DFT results

PBE+U predicts that Nd2NiO4 (I4/mmm) (remark: not the ground state) has a largest local spin magnetic moment μ_spin of 2.863 μ_B. Experimentally, Nd2NiO4 (low-temperature tetragonal (LTT) Ruddlesden-Popper, P42/ncm) has an ordered moment of 3.2 μB (powder, for Nd, 1.5 K, earlier experiment).
r2SCAN gives orthorhombic strontium cobalt bismuth oxide SrCo4BiO7 (Cmc21) a largest local spin magnetic moment μ_spin of 2.590 μ_B.
PBEsol predicts that VTe (Cmcm) has a largest local spin magnetic moment μ_spin of 1.896 μ_B.
r2SCAN gives tetragonal lithium barium manganese fluoride LiBaMn2F11 (I4/mcm) a largest local spin magnetic moment μ_spin of 2.790 μ_B.
PBE predicts that tetragonal vanadium dioxide (VO2) (I41/amd) (on the lattice of HfO2) has a largest local spin magnetic moment μ_spin of 1.199 μ_B.
PBE+U gives Sr4Co2O7 (Cmce) a largest local spin magnetic moment μ_spin of 1.950 μ_B.
PBE gives LuFeCo4Al7 (Imm2) a largest local spin magnetic moment μ_spin of 2.210 μ_B.
LDA predicts that cubic intermetallic Fe7Pt (Im-3m) has a largest local spin magnetic moment μ_spin of 2.335 μ_B.
PBE predicts that CrMn4Co10Si5 (R-3m) has a largest local spin magnetic moment μ_spin of 3.000 μ_B.
PBE+U gives GdAgSiO4 (Pnma) a largest local spin magnetic moment μ_spin of 6.840 μ_B.
PBE+U gives tetragonal Gd2Ir2O5S2 (I4/mmm) a largest local spin magnetic moment μ_spin of 6.850 μ_B.
PBE gives cubic cobalt chromite (CoCr2O4) (F-43m) (-2.25% biaxial strain in the (111) plane) a largest local spin magnetic moment μ_spin of 2.822 μ_B, a strain energy of 11.15 meV/atom and an average of the two in-plane principal stresses (tension taken as positive) of -7.438 GPa.
HSE03 predicts that a sheet of chromium thiophosphate (CrPS4) has a largest local spin magnetic moment μ_spin of 2.969 μ_B.
HSE06 gives monoclinic BFO (BiFeO3) (C2/m) (remark: not the ground state) a largest local spin magnetic moment μ_spin of 3.963 μ_B. In experiments on BiFeO3 (perovskite, R3c), the ordered moment is 3.7 μB (for Fe, neutron diffraction).
PBE+U predicts that hexagonal gadolinium platinum carbide GdPt2C (P6222) has a largest local spin magnetic moment μ_spin of 6.900 μ_B.
PBEsol gives monoclinic lithium chromium sulfide LiCrS2 (C2/m) a largest local spin magnetic moment μ_spin of 2.654 μ_B. When LiCrS2 (phase not stated) is measured, the ordered moment is 2.26 μB (for Cr, 4.2 K).
r2SCAN gives orthorhombic strontium manganese vanadium oxide Sr3MnVO7 (Amm2) a largest local spin magnetic moment μ_spin of 3.360 μ_B.
r2SCAN predicts that monoclinic sodium chromium nickel oxide NaCr3Ni2O8 (Cm) has a largest local spin magnetic moment μ_spin of 2.820 μ_B.
PBE+U predicts that orthorhombic calcium lanthanum manganese oxide Ca2LaMn4O8 (Amm2) has a largest local spin magnetic moment μ_spin of 4.360 μ_B.
HSE06 predicts that NaY2FeO6 (R-3) (+3% uniaxial strain along [0001]) has a largest local spin magnetic moment μ_spin of 2.717 μ_B.
PBE+U predicts that tetragonal strontium vanadium tin oxide Sr3VSnO7 (I4mm) has a largest local spin magnetic moment μ_spin of 0.980 μ_B.
PBE+U predicts that tetragonal scandium manganese oxide Sc2MnO4 (P4/ncc) has a largest local spin magnetic moment μ_spin of 3.640 μ_B.
revPBE+U predicts that CdMnTe2 (P3m1) (at 1.5 GPa) has a largest local spin magnetic moment μ_spin of 4.608 μ_B.
r2SCAN gives EuSrAsI (R3m) a largest local spin magnetic moment μ_spin of 6.555 μ_B.
PBE gives hexagonal calcium manganese nitride CaMnN2 (P63/mmc) (+1% biaxial strain in the (11-20) plane) a largest local spin magnetic moment μ_spin of 2.859 μ_B, a strain energy of 2.303 meV/atom and an average of the two in-plane principal stresses (tension taken as positive) of 3.605 GPa.
PBE predicts that Mn2Hf2Ti2Si5 (Ibam) has a largest local spin magnetic moment μ_spin of 1.820 μ_B.
PBE predicts that monoclinic intermetallic RuCoSn2 (P21) (-1% biaxial strain in the (010) plane) has a largest local spin magnetic moment μ_spin of 0.937 μ_B, a strain energy of 2.521 meV/atom and an average of the two in-plane principal stresses (tension taken as positive) of -2.329 GPa.
mBJ predicts that wolframite-type nickel(II) tungstate has a largest local spin magnetic moment μ_spin of 1.798 μ_B. Measurements on NiWO4 (P2/c) find an ordered moment of 2.25 μB (for Ni, by neutron diffraction, on a single crystal).
r2SCAN predicts that hexagonal Sc3SiVO9 (P63) has a largest local spin magnetic moment μ_spin of 0.000 μ_B.
r2SCAN gives CdCl2-type cobalt dichloride a largest local spin magnetic moment μ_spin of 2.554 μ_B. In the lab, it shows an ordered moment of 3.1 μB (rhombohedral, for Co, neutron diffraction).
HSE06 gives tetragonal BaMnAsBi (I4/mmm) a largest local spin magnetic moment μ_spin of 4.233 μ_B.
PBE+U predicts that orthorhombic sodium manganese pyrophosphate (Na2MnP2O7) (Imma) has a largest local spin magnetic moment μ_spin of 4.620 μ_B.